Within PBEsol, Si3GeO8 in C2/m is found to have a formation energy of -2.52 eV/atom.

PbTe₂Zn in P4̄m2 was studied in PET-MAD-S 1.6 (machine-learned potential), where its lowest optical phonon at the zone centre (negative if imaginary) equals 31.12 cm⁻¹.

Within PBEsol, GeTiO3 in Amm2 (remark: doubtful: it includes the strain energy of another functional's geometry) is found to have a formation energy of -2.23 eV/atom.

As measured, Y2O3 (cubic, Ia-3) has a band gap of 5.6 eV. A-type yttrium oxide was studied in HSEsol, where its theoretical band gap equals 5.72 eV.

ordered Hf₀.₅Zr₀.₅GeSe₄ in C222 was studied in SevenNet-0 (machine-learned potential) (remark: doubtful: it relaxed to a cell whose proportions differ from the given one's by over 8%), where its lowest optical phonon at the zone centre (negative if imaginary) equals -95.07 cm⁻¹.

Within PBE+D3(BJ), ScCl₃ (scandium chloride) in R3̄ is found to have a lowest optical phonon at the zone centre (negative if imaginary) of 80.78 cm⁻¹.

Ba₂N₂O₁₂Si₆Sr in P3 was studied in MACE-MPA-0 (machine-learned potential), where its volume equals 14.0 Å³/atom.

Experiment gives CdS (F-43m) a band gap of 2.42 eV (sphalerite, 298 K). zinc-blende cadmium sulfide in F4̄3m was studied in RPBE, where its theoretical smallest direct gap equals 1.115 eV.

B₂Cr₅Si in I4/mcm was studied in LDA, where its density of states within about 0.4 eV of the Fermi level equals 1.001 states/eV per atom.

Within PBE+U, CsF₅MnPt in Imma is found to have a largest spin moment on one atom of 4.660 μB.

Within MACE-MPA-0 (machine-learned potential), O₆RuScSr₂ in R3̄ is found to have a volume of 13.1 Å³/atom.

Within PBE, ordered Sn₀.₅Ge₀.₅S₂ in Cmmm is found to have a volume of 22.4 Å³/atom.

Within rigid-ion Morse (force field), NiO (nickel oxide) in Fm3̄m ((110) biaxial strain, ε = -3%) is found to have an energy relative to the unstrained cell of 21.38 meV/atom and a mean in-plane stress, positive in tension of -12.96 GPa.

Within PBE, an isolated sheet of ordered ZrSeTe₀.₂₅S₀.₇₅ is found to have a formation energy of -1.42 eV/atom.

Within PBEsol, ordered Ga₀.₇₅Al₀.₂₅N in Pm (under uniaxial strain of +1.2% in the [010] direction) is found to have a lattice constant a of 5.131 Å, a lattice constant b of 3.202 Å, a lattice constant c of 5.455 Å, a density of 5.413 g/cm³, a mean distance to the nearest neighbour of 1.921 Å and a shortest distance from N to its first shell of neighbours of 1.896 Å.

Measurements on SnSe2 (P-3m1) find a volume of 25.74 Å³/atom (diffraction). 1T-tin diselenide was studied in PBE+D3(BJ), where its volume equals 25.5 Å³/atom.

In3GaSe4 in P3m1 was studied in PBE+D3(BJ) (remark: without LO-TO splitting), where its highest zone-center phonon frequency equals 257 cm-1.

Within SCAN, Pb2HfTiO6 in P4mm is found to have a hole mass (harmonic mean over directions) of 0.538 m_e.

As measured, In0.5Ga0.5N (alloy, wurtzite, P63mc) has a band gap of 1.75 eV (film, 295 K, optical absorption). ordered In₀.₅Ga₀.₅N in P4̄m2 was studied in PBEsol, where its theoretical smallest direct gap equals 0.317 eV.

Within PET-OMat-S (machine-learned potential), Co₅RhW₂ in Amm2 is found to have a bulk modulus of 256 GPa.

ordered Sn₀.₂₅Ge₀.₂₅Si₀.₅O₂ in P3 (at a pressure of 8 GPa) was studied in PBE, where its volume equals 16.1 Å³/atom.

Within optB88-vdW, Mo₃S₈Ta in P6̄m2 ((0001) biaxial strain, ε = -1.5%) is found to have a density of states within about 0.4 eV of the Fermi level of 0.174 states/eV per atom.

CdGa₅P₄ in R3m was studied in GFN1-xTB (tight binding), where its lowest optical phonon at the zone centre (negative if imaginary) equals 17.97 cm⁻¹.

ordered TiPtGe₀.₅Si₀.₅ in Pmn2₁ was studied in SevenNet-0 (machine-learned potential), where its formation energy equals -0.93 eV/atom.